PBE run on Sr₂TiRuO₆ (I4/m) finished: net magnetic moment μ = 0.20 μB per atom
PBE0@PBE run on SnCO₄ (I4̄), -2.4% biaxial strain in the (001) plane finished: calculated smallest valence-to-conduction band gap at the same k-point = 5.682 eV
PET-OMAD-S (machine-learned potential) run on zinc-blende GaBi (F-43m), +1% uniaxial strain along [110] finished: energy difference ΔE with respect to the unstrained lattice = 0.407 meV per atom, uniaxial stress (tension positive) = 0.414 GPa
TASK run on tetragonal perovskite BaTiO₃ finished: calculated smallest valence-to-conduction band gap at the same k-point = 3.030 eV; vs measured: smallest direct gap = 3.13 eV (tetragonal, single crystal, 298 K, from k^2 extrapolation, optical absorption edge)
PBE run on ordered Hf₀.₂₅Zr₀.₅Ti₀.₂₅O₂ (C222) finished: volume per atom = 13.8 Å^3/atom
r2SCAN run on ordered Al₀.₅Ga₀.₅As₀.₅P₀.₅ (Pmm2), +1.2% biaxial strain in the (010) plane finished: longest As–X distance (X = first-shell neighbor) = 2.461 Å, out-of-plane strain normal to (010) = -0.619 %
PBEsol0 run on TiO2-II (Pbcn) finished: calculated smallest valence-to-conduction band gap at the same k-point = 5.000 eV; vs measured: TiO2 (anatase, I41/amd): smallest direct gap = 3.98 eV (experiment quoted from earlier work)
TASK run on ordered In₀.₂₅Ga₀.₇₅Te (P3m1) finished: calculated energy band gap = 0.93 eV